| Formula | Space group | System | Method | Remark | Result | measured |
|---|---|---|---|---|---|---|
| GaAl2As3 | I-4m2 | +1% [001] uniaxial strain | TASK | - | hole mass (harmonic mean over directions) 0.251 m_e | - |
| Fe3Co2Ni | P-3m1 | - | GGA-PBE | - | lattice constant a 4.032 Å; lattice constant c 4.944 Å; density 8.209 g/cm³; mean distance to the nearest neighbour 2.462 Å | - |
| YScAl2N4 | P2/m | (001) plane strained biaxially by -1.5%, remaining dimensions unchanged | GGA-PBEsol | - | computed smallest direct gap 0.419 eV | - |
| La3GdPt4Bi4 | P-43m | +1.5% [001] uniaxial strain | MACE-MPA-0 (machine-learned potential) | - | volume 27.6 Å³ per atom | - |
| SnSi3C4 | Amm2 | +1.6% axial strain along [100] at fixed cross-section | GGA-PBE | - | hole mass (harmonic mean over directions) 0.454 m_e | - |
| wurtzite MgTe | P63mc | +3% biaxial strain in the (10-10) plane, other dimensions held | HSE06@PBE | - | computed band gap 2.78 eV | unstrained MgTe (β, wurtzite, P63mc): band gap = 3.49 eV (direct) |
| α-tin monoselenide | Pnma | - | GGA-PBEsol | - | hole mass (harmonic mean over directions) 0.247 m_e | hole mass = 0.15 m_e (orthorhombic, density-of-states) |
| CuZnInSb2 | Pmmm | - | GGA-PBE | doubtful | lattice constant b 3.947 Å; lattice constant c 9.551 Å; mean distance from the In site to its 4 nearest neighbours 3.122 Å | - |
| AgAlSSe | R3m | - | revPBE+D3(BJ) | - | computed band gap 0.00 eV | - |
| ZrMoSiGe | Pmmm | at a pressure of 6 GPa | GGA-PBE | - | density of states within about 0.2 eV of the Fermi level 0.553 states/eV per atom; mean Fermi velocity 5.452 10⁵ m/s | - |
| rock-salt niobium monocarbide | - | - | PET-MAD-S 1.6 (machine-learned potential) | - | volume 11.4 Å³ per atom | volume = 11.16 Å³/atom (diffraction) |
| wurtzite aluminum antimonide | P63mc | (0001) biaxial strain, ε = +1.5% | DFT-LDA | - | hole mass (harmonic mean over directions) 0.186 m_e; energy relative to the unstrained cell 4.763 meV/atom; mean in-plane stress, positive in tension 1.775 GPa | unstrained AlSb (zincblende, F-43m): hole mass = 0.4 m_e (300 K) |
| Se | P3121 | - | PBE+D3(BJ) | - | shear modulus (Hill average) 20.18 GPa; Young's modulus (Hill average) 49.28 GPa; energy relative to the P3221 structure 0.01 meV/atom | shear modulus = 6.46 GPa (gray), Young's modulus = 23.4 GPa (hexagonal, isotropic average from single-crystal elastic constants, ultrasonics) |
| Nb2Si3C3Sn2 | R3m | - | optB86b-vdW | - | density of states within about 0.2 eV of the Fermi level 0.573 states/eV per atom | - |
| Sc3B5N8 | Pmm2 | - | rev-vdW-DF2 | - | formation energy -0.85 eV per atom | - |
| Li3Sb | Fm-3m | -2.4% biaxial strain in the (111) plane | GLLB-SC | - | hole mass (harmonic mean over directions) 0.318 m_e | - |
| ErNbO2 | R-3m | - | MACE-MPA-0 (machine-learned potential) | - | elastic constant C44 131.3 GPa; Poisson's ratio (Hill average) 0.317; longitudinal speed of sound in a polycrystal 6.398 km/s; transverse speed of sound in a polycrystal 3.309 km/s; elastic Debye temperature 478.1 K | - |
| BaPSe3 | P21/c | - | GGA-PBEsol | - | mean electron effective mass 0.87 electron masses | - |
| TiMo6Al | Pm-3 | - | GGA-PBE | - | lattice constant a 5.004 Å; density 8.621 g/cm³; mean distance to the nearest neighbour 2.575 Å; shortest distance from Al to its first shell of neighbours 2.798 Å; longest distance from Al to its first shell of neighbours 2.798 Å | - |
| rock-salt hafnium nitride | Fm-3m | - | WC | - | bulk modulus 286 GPa | bulk modulus = 260 GPa |
| Hf3GeO8 | P-4m2 | - | GGA-PBE | doubtful: it includes the strain energy of another functional's geometry | formation energy -2.81 eV per atom | - |
| Na4TeO5 | P-1 | at a pressure of 8 GPa | GGA-PBE | - | lattice constant a 5.586 Å; lattice constant b 5.564 Å; lattice constant c 8.374 Å; density 4.326 g/cm³; mean distance to the nearest neighbour 2.072 Å; shortest distance from O to its first shell of neighbours 1.908 Å | Na4TeO5 (P-1): a = 5.563, b = 5.714, c = 8.462 Å (on the paper's own axes) |
| GaB2N3 | C2/m | - | HSE | - | computed band gap 3.57 eV | - |
| ZrMo3Te8 | Pm | at a pressure of 0.5 GPa | rVV10 | - | volume 26.9 Å³ per atom | - |
| GeSc2Te4 | - | sheet | r²SCAN | - | computed band gap 0.00 eV | - |
| In3GaSe4 | P3m1 | (0001) biaxial strain, ε = +0.5% | PET-MAD-S 1.6+D3(BJ) (machine-learned potential) | - | energy relative to the unstrained cell 0.399 meV/atom; mean in-plane stress, positive in tension 0.449 GPa | - |
| SnSi4 | Cm | - | MACE-MPA-0 (machine-learned potential) | - | volume 23.3 Å³ per atom | - |
| InGa3Al2N6 | P3m1 | (0001) biaxial strain, ε = +0.75% | GGA-PBE | - | lattice constant a 3.265 Å; lattice constant c 15.85 Å; density 5.243 g/cm³; mean distance to the nearest neighbour 1.957 Å; shortest distance from Ga to its first shell of neighbours 1.974 Å; longest distance from Ga to its first shell of neighbours 1.992 Å | - |
| hexagonal diamond silicon | - | - | MACE-MPA-0 (machine-learned potential) | - | bulk modulus 86 GPa | Si (diamond, Fd-3m): bulk modulus = 99 GPa |
| Ge11Sn | Cm | - | GFN1-xTB (tight binding) | - | volume 24.9 Å³ per atom | - |
| LaIr3 | R-3m | at a pressure of 8 GPa | DFT-LDA | - | volume 17.3 Å³ per atom | - |
| LiCa2LaTi4O12 | I4/mmm | - | PBE+U | doubtful | mean electron effective mass 0.63 electron masses | - |